{"formula": "beta-gallium nitride", "case": "+3% biaxial strain in the (110) plane, other dimensions held", "xc": "r2SCAN+D4", "direction-averaged hole mass m_h (harmonic mean) [m_0]": 0.346, "ΔE vs. the undeformed cell [meV per atom]": 28.75, "mean in-plane stress σ_∥ (positive = tensile) [GPa]": 12.84, "experimental value": "unstrained GaN (wurtzite, P63mc): hole mass 0.8 m_e"}
{"formula": "ordered In0.125Ga0.875P0.125As0.875", "sg": "Cm, No. 8", "xc": "DFT (PBE)", "distance from phosphorus to the closest atom in its first coordination shell [Å]": 2.416, "largest P–ligand distance in the first coordination shell [Å]": 2.450}
{"formula": "PbBeS2", "sg": "P3m1, No. 156", "xc": "r2SCAN+rVV10", "remark": "doubtful", "direction-averaged hole mass m_h (harmonic mean) [m_0]": 0.566}
{"formula": "GaInY2N4", "sg": "P2/m", "xc": "DFT-LDA", "cell volume per atom [Å³/atom]": 12.5}
{"formula": "HfTiO4", "sg": "P21/m", "case": "-1.2% biaxial strain in the (010) plane", "xc": "DFT (PBE)", "cell volume per atom [Å³/atom]": 11.7}
{"formula": "orthorhombic nickel monosilicide", "sg": "Pnma, No. 62", "case": "-1.2% biaxial strain in the (100) plane", "xc": "DFT (PBE)", "a-axis length [Å]": 5.212, "b [Å]": 3.349, "lattice parameter c [Å]": 5.536, "mass density [g/cm³]": 5.966, "average nearest-neighbor distance ⟨d_NN⟩ [Å]": 2.285, "distance from silicon to the closest atom in its first coordination shell [Å]": 2.285, "experimental value": "NiSi (Pnma): a = 5.182, b = 3.334, c = 5.619 Å (powder X-ray diffraction, on the paper's own axes); unstrained NiSi (Pnma): density 5.927 g/cm³ (X-ray)"}
{"formula": "elpasolite Rb2NaAlF6", "sg": "Fm-3m, No. 225", "xc": "mBJ", "calculated E_gap [eV]": 10.84}
{"formula": "Ti2CN", "sg": "R-3m, No. 166", "xc": "DFT (PBEsol)", "a-axis length [Å]": 3.007, "lattice parameter c [Å]": 29.46, "mass density [g/cm³]": 5.261, "average nearest-neighbor distance ⟨d_NN⟩ [Å]": 2.114}
{"formula": "ScGa2BN4", "sg": "Pm", "xc": "MACE-MPA-0 (machine-learned potential)", "cell volume per atom [Å³/atom]": 10.8}
{"formula": "CSi5", "sg": "I-4m2, No. 119", "case": "+2.25% shear strain between [100] and [001]", "xc": "MEAM (force field)", "ΔE vs. the undeformed cell [meV per atom]": 2.172, "τ [GPa]": 1.845}
{"formula": "TiVO4", "sg": "Pmn2_1, No. 31", "xc": "DFT-LDA", "magnetic moment per atom [μ_B/atom]": 0.16}
{"formula": "zirconium disulfide", "sg": "Pa-3, No. 205", "xc": "PBE+D3(BJ)", "cell volume per atom [Å³/atom]": 20.7}
{"formula": "Mn2HgS3", "sg": "Imm2", "case": "no spin", "xc": "DFT (PBE)", "calculated E_gap [eV]": 0.00}
{"formula": "YGa3N4", "sg": "Cmmm", "xc": "DFT (PBE)", "remark": "doubtful", "mean density of states in a window of roughly ±0.2 eV centred on E_F [states/eV per atom]": 0.051}
{"formula": "alpha-LiFeO2-type lithium indium oxide", "case": "-2.4% biaxial strain in the (001) plane", "xc": "DFT (PBEsol)", "static ε_r": 19.6}
{"formula": "ordered PbS0.25Se0.25Te0.5", "sg": "P2/m, No. 10", "case": "+5.4% shear strain between [100] and [010]", "xc": "GFN1-xTB (tight binding)", "ΔE vs. the undeformed cell [meV per atom]": 15.44, "τ [GPa]": 3.363}
{"formula": "ordered Zn0.25Cd0.75S", "sg": "P-43m, No. 215", "xc": "MACE-MPA-0 (machine-learned potential)", "Voigt–Reuss–Hill shear modulus [GPa]": 17.73, "VRH Young's modulus [GPa]": 47.96, "second-order elastic constant C11 [GPa]": 66.27, "second-order elastic constant C12 [GPa]": 48.00, "second-order elastic constant C44 [GPa]": 27.59, "Poisson's ratio ν_H in the Hill approximation": 0.352}
{"formula": "PdIn3", "sg": "Pm-3m", "xc": "PET-OMat-S (machine-learned potential)", "formation energy [eV atom⁻¹]": -0.10}
{"formula": "SbB5N6", "sg": "P3m1, No. 156", "xc": "DFT (PBEsol)", "mean density of states in a window of roughly ±0.4 eV centred on E_F [states/eV per atom]": 0.138}
{"formula": "TiOHCl", "sg": "Pmm2, No. 25", "case": "-0.8% biaxial strain in the (001) plane", "xc": "DFT-LDA", "magnetic moment per atom [μ_B/atom]": 0.06}
{"formula": "Ga4TeSe2S", "case": "sheet", "xc": "PBE+D4", "remark": "doubtful", "CBM depth below vacuum [eV]": 3.78}
{"formula": "NaLiCu2S2", "sg": "Immm", "xc": "DFT (r2SCAN)", "electron band mass [m_0]": 0.44}
{"formula": "EuZrO2Cl2", "sg": "P4mm, No. 99", "xc": "DFT (PBEsol)", "cell volume per atom [Å³/atom]": 16.7}
{"formula": "LiPbTiH6", "sg": "F-43m, No. 216", "case": "+2% biaxial strain in the (001) plane", "xc": "DFT (PBE)", "cell volume per atom [Å³/atom]": 11.9}